First-principles data

Crystal	Symmetry	Case	Method	Theoretical energy gap [eV]	expt.
Mo$_2$Se$_3$Te	P3m1, trigonal	-1.5% uniaxial strain along [11-20], other dimensions held	HSE06@PBE	1.0	Mo2Se3Te (alloy, P63/mmc): optical gap = 1.42 eV (1 layer, photoluminescence peak)
TaTi$_2$VO$_8$	Cm, monoclinic	-	PBE0	3.0	-
Na$_2$HfMoO$_6$	R3, rhombohedral	-	PBE0@PBE	4.3	-
InGa$_2$P$_3$	R3, rhombohedral	-	mBJ	1.9	-
cubic PbZrO3	Pm-3m	-	PBE+U	2.3	-
Nb$_4$CN$_3$	Pmm2, orthorhombic	at 9 GPa	GGA-PBE	0.0	-
HfSSe	-	2D slab, +1.6% biaxial strain in its plane	HSE06@PBE	1.8	-
CuPt$_7$	Fm$\bar{3}$m, cubic	-1% uniaxial strain along [110]	GGA-PBEsol	0.0	-
BaBe$_3$O$_4$	P$\bar{6}$2c, hexagonal	-	HSE	5.8	-
InGaO3	R32	-	r²SCAN	2.3	InGaO3 (β-Ga2O3 type, C2/m): band gap = 3.3 eV (approximate)
c-BN	-	at 6 GPa	HSE06@PBE	5.9	BN (zincblende, F-43m) at ambient pressure: band gap = 6.4 eV (300 K)
RuCo2NiSi8	Cmmm	+2% biaxial strain in the (001) plane	LDA	0.0	-